Calculations on tantalum(IV) oxide (space group I4_1/amd) with MACE-MPA-0 (machine-learned potential) yield an atomic volume of 12 Å3/atom. Measurements on TaO2 (I41/a) find a volume of 11.31 Å³/atom (diffraction).

With PET-OMat-S (machine-learned potential), we obtain for Co1 Ti1 (space group Pm-3m) (remark: not the ground state) a ΔE_f of -0.4 eV atom⁻¹. Experimentally, it has a formation enthalpy of -82.6 kJ/mol, or -0.428 eV/atom (298 K, direct synthesis calorimetry).

Calculations on ordered SnS0.25Se0.75 (space group P4/mmm) with SevenNet-l3i5 (machine-learned potential) yield a ΔE_f of -0.4 eV atom⁻¹.

Calculations on wurtzite indium monophosphide (space group P6_3mc) (at 0.5 GPa) with GW (G0W0@PBE) yield a theoretical band gap E_g of 1.1 eV. When InP (P63mc) is measured, the band gap is 1.42 eV (nanostructure, 300 K, photoluminescence).

Calculations on Al6 As1 P4 Sb1 (space group Cm) with PBEsol yield a lowest Γ-point phonon frequency excluding acoustic modes (imaginary reported as negative) of 75.84 1/cm.

With AM05, we obtain for 15R-SiC (space group R3m) (-0.5% biaxial strain in the (0001) plane) a hole conductivity effective mass (directional harmonic mean) of 0.727 m0. In the lab, unstrained SiC (4H, P63mc) shows a hole mass of 1 m_e (density-of-states).

With PBEsol, we obtain for B1 Ba1 F2 In1 O3 (space group P-62c) a conduction-band effective mass of 0.49 m0.

With PBE+D3, we obtain for bismuth antimonide (space group P2_1/m) (uniaxial strain ∥ [001]: -1%) a σ_uniaxial (tensile > 0) of -0.800 GPa.

With SevenNet-0 (machine-learned potential), we obtain for O6 Ti1 Zr2 (space group P-3m1) a ΔE_f of -3.1 eV atom⁻¹.

With r2SCAN, we obtain for GeSi3 (space group R3m) (+1% biaxial strain in the (0001) plane) a ΔE vs. the undeformed cell of 2.796 meV/atom and a mean in-plane stress (negative in compression) of 2.126 GPa.

Calculations on NbW3S4Se4 (space group Pm) (-1.5% uniaxial strain along [010]) with PBE+D3(BJ) yield an average DOS within approximately ±0.4 eV of the Fermi level of 0.261 states/eV per atom, a ΔE vs. the undeformed cell of 2.802 meV/atom and a σ_uniaxial (tensile > 0) of -3.085 GPa.

Calculations on an ultrathin sheet of Se4 Sn1 Zr1 with PBE yield a vacuum work function of 5.8 eV.

With HSEsol, we obtain for ordered Na0.5Li0.5H (space group P4/mmm) ((001) plane strained biaxially by +2%) a theoretical band gap E_g of 4.5 eV.

Calculations on ordered Zr0.5Ti0.5SSe (space group P3m1) with SevenNet-0+D3(BJ) (machine-learned potential) yield a C44 of 9.61 GPa and a ν (Hill average) of 0.308.

With GFN1-xTB (tight binding), we obtain for ordered In0.5Ga0.5As0.75Sb0.25 (space group R3m) (remark: without LO-TO splitting) a highest optical phonon frequency at Γ of 247 1/cm.

Calculations on Co2 Li3 O6 V1 (space group C2/m) (uniaxial strain ∥ [010]: -1%) with PBEsol yield a lattice parameter along the a axis of 14.77 angstrom, a lattice parameter b of 2.803 angstrom, a c-axis lattice parameter of 4.991 angstrom, a density ρ of 4.866 g cm⁻³, an average distance from each atom to its closest neighbor of 1.964 angstrom and a distance from vanadium to the closest atom in its first coordination shell of 1.973 angstrom.